r²SCAN+D3(BJ) run on InGaSeTe (P3m1) finished: cell volume per atom = 30 Å³ per atom
PBEsol run on AuInSe2 (Fmm2) finished: cell volume per atom = 28 Å³ per atom
r2SCAN run on monoclinic MgSc5N6 (No. 12) finished: cell volume per atom = 11 Å³ per atom
PBEsol run on monoclinic Fe2PdMnCo5 (No. 8) (remark: doubtful) finished: cell volume per atom = 11 Å³ per atom
HSE06+D3(BJ) run on Sb2Te5 (C2/m) finished: cell volume per atom = 32 Å³ per atom
PBEsol run on orthorhombic CuCrSnSe4 (No. 74) finished: cell volume per atom = 21 Å³ per atom
r2SCAN run on rhombohedral Au9In3BiSb2 (No. 146) finished: cell volume per atom = 23 Å³ per atom
PBEsol run on tetragonal V6Ga2C (No. 139) finished: cell volume per atom = 12 Å³ per atom
r2SCAN run on monoclinic FrVTe2 (No. 15) finished: cell volume per atom = 43 Å³ per atom
SG4 run on rhombohedral Mg2Al3GaO8 (No. 166) finished: cell volume per atom = 10 Å³ per atom
r2SCAN run on tetragonal Ca4In2Ga2P3N (No. 107) finished: cell volume per atom = 23 Å³ per atom
AM05 run on SrPt3Ga2 (P6/mmm) finished: cell volume per atom = 18 Å³ per atom
PBEsol run on monoclinic CaPb2SnTe3S (No. 6) finished: cell volume per atom = 31 Å³ per atom
PBEsol run on trigonal Nb4IrRhAl6 (No. 164) finished: cell volume per atom = 15 Å³ per atom
r2SCAN run on hexagonal InBi (indium monobismuthide) (No. 187) finished: cell volume per atom = 29 Å³ per atom; vs measured: InBi (P4/nmm): volume 29.88 Å³/atom (diffraction)
r²SCAN+rVV10 run on orthorhombic NbWSe4 (No. 51) finished: cell volume per atom = 21 Å³ per atom
PBEsol run on rhombohedral BaAg2Al (No. 166) finished: cell volume per atom = 26 Å³ per atom
r²SCAN+D3(BJ) run on monoclinic Y2OBr2 (No. 12) finished: cell volume per atom = 25 Å³ per atom
r²SCAN+D3(BJ) run on Ag2TeI6 (P-31m) finished: cell volume per atom = 36 Å³ per atom
PBEsol run on Ca5ZnPb3 (P63/mcm) finished: cell volume per atom = 29 Å³ per atom
PBEsol run on orthorhombic MoMn2B4 (No. 71) finished: cell volume per atom = 8 Å³ per atom
MEAM (force field) run on tetragonal Co4Ni5 (No. 139) finished: cell volume per atom = 11 Å³ per atom
r2SCAN run on Ca3ScNBi2 (Immm) finished: cell volume per atom = 25 Å³ per atom
PBEsol run on orthorhombic FeRu4CoAl6 (No. 38) (remark: not the ground state) finished: cell volume per atom = 13 Å³ per atom
PBEsol run on orthorhombic Sr4CuNi3Ge2Si2 (No. 42) finished: cell volume per atom = 23 Å³ per atom
PBEsol run on Ta3V3N10 (Amm2) finished: cell volume per atom = 12 Å³ per atom
PET-OMat-S (machine-learned potential) run on hexagonal Y6AlTe2 (No. 189) finished: cell volume per atom = 28 Å³ per atom
PET-OMat-S (machine-learned potential) run on monoclinic Ca2PtCuAl4 (No. 6) finished: cell volume per atom = 20 Å³ per atom
r2SCAN run on monoclinic Al4N2PAs (No. 8) finished: cell volume per atom = 15 Å³ per atom
MACE-MPA-0 (machine-learned potential) run on tetragonal Rb2VF2Br4 (No. 139) finished: cell volume per atom = 33 Å³ per atom
PBEsol run on orthorhombic LaNi2GeN (No. 63) finished: cell volume per atom = 14 Å³ per atom
PET-MAD-S 1.6 (machine-learned potential) run on triclinic In6CPN (No. 2) finished: cell volume per atom = 20 Å³ per atom